CsLa(SO4)2 (P21/c): theory against experiment

Volume: calculated: r²SCAN 15.77 Å³/atom | measured: 15.53 Å³/atom (diffraction)
Density: calculated: r²SCAN 4.07 g/cm³ | measured: 4.19 g/cm³ (monoclinic)